Calculated properties

crystal	symmetry	case	functional	remark	cell volume per atom [Å³ per atom]	expt.
Bi1 La2 O4 Te2 Y1	Amm2	-1% uniaxial strain along [010]	r²SCAN	-	21.0	-
Ba4Zn6TlSiSn8	I-42m	-	HSE03	-	26.9	-
Ta2TiVO8	Cmmm	-	PET-OMat-S (machine-learned potential)	-	11.6	-
Ag9 Al5 Cd1	R3	-	r²SCAN	-	18.4	-
brannerite-type ZnV2O6	C2/m	-	SevenNet-0+D3(BJ) (machine-learned potential)	-	11.3	ZnV2O6 (C2): volume = 11.07 Å³/atom (diffraction)
Cl6 Cu1 Na2 Sn1	R3	at 0.5 GPa	PBEsol	-	23.1	-
Al1 Ca1 In2 Mg1	I-4m2	-	optPBE-vdW	-	25.6	-
Zr3TaC2N2	R-3m	+1% biaxial strain in the (0001) plane	r²SCAN	-	12.2	-
Li1 Pd2	Fd-3m	-	HSE06	-	16.6	-
lithium nitride	Cmcm	-	PET-OMAD-S (machine-learned potential)	-	8.4	Li3N (P6/mmm): volume = 11.36 Å³/atom (diffraction)
Mo2Si	P-62m	-	MACE-MPA-0 (machine-learned potential)	-	14.6	-
Al3 Hf3 Pd1 Rh2	P-62m	-1% biaxial strain in the (0001) plane	r²SCAN	-	16.8	-
Ni2 Si2 U1	P4/nmm	-	PBEsol	not the ground state	14.3	Ni2 Si2 U1 (I4/mmm): volume = 15.01 Å³/atom (diffraction)
C4 Hf1 Si1 Ta2	P3m1	-	TM	-	13.3	-
silicon dioxide	Ama2	-	Vashishta (force field)	-	14.6	SiO2 (P3221): volume = 12.54 Å³/atom (diffraction)
Bi1 Ge3 Sc1 Te6	R3m	at 2 GPa	rev-vdW-DF2	-	28.1	-
Al1 Ga1 O3	C2/c	-	PET-OMAD-S (machine-learned potential)	-	9.9	-
Bi1 Pd2 Te1	P-6m2	+2.4% uniaxial strain along [1-100]	MACE-MPA-0 (machine-learned potential)	-	22.8	-
Pt3 V2	Immm	at 3 GPa	BEEF-vdW	-	14.5	-
Ge1 Se3 Ti1	R-3	at 1.5 GPa	rev-vdW-DF2	-	21.8	-
ordered RbO4I0.5Br0.5	I-4m2	at 5 GPa	PET-OMAD-S (machine-learned potential)	-	16.7	-
Ga1 S3 Sb3 Te3	Pm	-1.5% uniaxial strain along [010]	PET-OMat-S+D3(BJ) (machine-learned potential)	-	26.4	-
ordered BeZnS0.5Te1.5	Pmm2	-	PBEsol	-	22.6	-
Ga2 La1 Sb1	P4/mmm	-	PBEsol	-	23.2	-